Simulation summary

HfZrW2N4 (space group I-4m2), on the lattice of HfZrTi2N4 | DFT (PBEsol) | density of states within about 0.2 eV of the Fermi level 0.491 states/eV per atom
HfTi$_{2}$C$_{3}$ (space group P$\bar{3}$m1, No. 164) | r2SCAN meta-GGA | density of states within about 0.2 eV of the Fermi level 0.129 states/eV per atom | shear modulus (Hill average) 187.8 GPa | Young's modulus (Hill average) 451.6 GPa | elastic constant C11 502.2 GPa | elastic constant C12 126.3 GPa | elastic constant C13 130.4 GPa
B2 AgCd, at 6 GPa | DFT (PBE) | density of states within about 0.2 eV of the Fermi level 0.239 states/eV per atom | mean Fermi velocity 14.84 10⁵ m/s | Drude plasma energy (mean over directions) 9.440 eV | resistivity times mean free path, ρλ (mean over directions) 8.637 10⁻¹⁶ Ω m²
TaN (space group P-62m), +4.5% shear strain between [11-20] and [1-100] | r2SCAN meta-GGA | density of states within about 0.2 eV of the Fermi level 0.088 states/eV per atom | energy relative to the unstrained cell 12.40 meV/atom | shear stress 7.741 GPa
B2 RuGa (space group Pm$\bar{3}$m, No. 221) | DFT (PBEsol) | density of states within about 0.2 eV of the Fermi level 0.868 states/eV per atom | mean Fermi velocity 4.934 10⁵ m/s | Drude plasma energy (mean over directions) 7.541 eV | resistivity times mean free path, ρλ (mean over directions) 5.696 10⁻¹⁶ Ω m²
TiTaC2 (space group R-3m) | r2SCAN meta-GGA | density of states within about 0.2 eV of the Fermi level 0.284 states/eV per atom | mean Fermi velocity 7.135 10⁵ m/s | Drude plasma energy (mean over directions) 6.329 eV | Drude plasma energy (in the basal plane) 6.275 eV | Drude plasma energy (along c) 6.436 eV | resistivity times mean free path, ρλ (mean over directions) 9.522 10⁻¹⁶ Ω m²
Y2C (space group R-3m), -1.5% uniaxial strain along [0001] | DFT (PBEsol) | density of states within about 0.2 eV of the Fermi level 0.949 states/eV per atom | mean Fermi velocity 2.210 10⁵ m/s | Drude plasma energy (mean over directions) 2.581 eV | Drude plasma energy (in the basal plane) 2.889 eV | Drude plasma energy (along c) 1.813 eV | resistivity times mean free path, ρλ (mean over directions) 17.38 10⁻¹⁶ Ω m²
tetragonal BaNi2As2 (space group I4/mmm) | DFT (PBEsol) | density of states within about 0.2 eV of the Fermi level 0.752 states/eV per atom
cubic lanthanum dihydride, ε$_{biax}$ = +3% in the (001) plane, all other strains zero | DFT (PBEsol) | density of states within about 0.2 eV of the Fermi level 0.337 states/eV per atom | mean Fermi velocity 4.857 10⁵ m/s | Drude plasma energy (mean over directions) 3.767 eV | Drude plasma energy (in the basal plane) 3.717 eV | Drude plasma energy (along c) 3.865 eV | resistivity times mean free path, ρλ (mean over directions) 17.56 10⁻¹⁶ Ω m² [experimental value: LaH2 (Fm-3m): plasma energy 3.88 eV (film, ellipsometry)]
hexagonal molybdenum monophosphide | DFT (PBE) | density of states within about 0.2 eV of the Fermi level 0.384 states/eV per atom | mean Fermi velocity 6.271 10⁵ m/s | Drude plasma energy (mean over directions) 5.532 eV | Drude plasma energy (in the basal plane) 5.229 eV | Drude plasma energy (along c) 6.094 eV | resistivity times mean free path, ρλ (mean over directions) 11.10 10⁻¹⁶ Ω m²
W$_{2}$RuAl$_{5}$ (space group P4/mmm, No. 123) | LAK | density of states within about 0.2 eV of the Fermi level 0.506 states/eV per atom
elemental tantalum (space group Im$\bar{3}$m, No. 229) | DFT (PBE) | density of states within about 0.2 eV of the Fermi level 1.300 states/eV per atom | mean Fermi velocity 6.151 10⁵ m/s | Drude plasma energy (mean over directions) 9.082 eV | resistivity times mean free path, ρλ (mean over directions) 4.136 10⁻¹⁶ Ω m² | shear modulus (Hill average) 67.05 GPa | Young's modulus (Hill average) 181.2 GPa [experimental value: plasma energy 6.2 eV, shear modulus 69.2 GPa (bcc), Young's modulus 186 GPa (wire)]